First-principles data

| Formula | Space group | System | Functional | Remark | Calculated band gap [eV] | lab value |
|---|---|---|---|---|---|---|
| AgGaTe2 | I-42d | -0.5% uniaxial strain along [110] | HSE06 hybrid DFT | - | 1.19 | unstrained AgGaTe2 (I-42d): band gap 1.32 eV |
| C8H8N18O8 | P-1 | +2% biaxial strain in the (001) plane, other dimensions held | N12 | - | 1.73 | - |
| Cd₂As₃I | C2/c, No. 15 | biaxial ε_∥ = +1%, (010) plane | DFT (PBEsol) | - | 0.74 | - |
| epsilon-NbN | P6₃/mmc, No. 194 | at 1.5 GPa, starting from the P63/mmc structure | HSE06 hybrid DFT | - | 0.00 | NbN (δ, cubic, Fm-3m) at ambient pressure: band gap 0 eV (a metal, no gap) |
| Sn₇Au₂Ca | I4/mmm, No. 139 | under uniaxial strain of +2.25% in the [001] direction | HSE06 hybrid DFT | - | 0.00 | - |
| BaCa3Ge4O12 | Pm | -2.4% biaxial strain in the (100) plane | HSE06 hybrid DFT | - | 3.31 | - |
| InPd₆Mg | P4/mmm, No. 123 | - | AM05 | - | 0.00 | - |
| Cu₄PtPd₃ | P4/mmm, No. 123 | P4/mmm chemical order, 50% hetero-pairs | DFT (PBEsol) | - | 0.00 | - |
| ordered Hf₀.₅Ti₀.₅SnS₄ | C2/m, No. 12 | biaxial ε_∥ = +3.6%, (001) plane | r2SCANh | - | 0.69 | - |
| InSbSiTe₄ | - | two-dimensional crystal | HSE06@PBE | - | 0.41 | - |
| Sn₃O₄ | P2₁/c, No. 14 | - | B3LYP | - | 3.06 | Sn3O4 (P21/c): band gap 2.46 eV (powder, nanostructure, UV-vis diffuse reflectance) |
| NbZrF₆ | Fm-3m, No. 225 | constrained to the TiNbF₆ lattice | r2SCAN meta-GGA | doubtful: a missing or small moment may come from starting with too little spin, or none | 0.00 | - |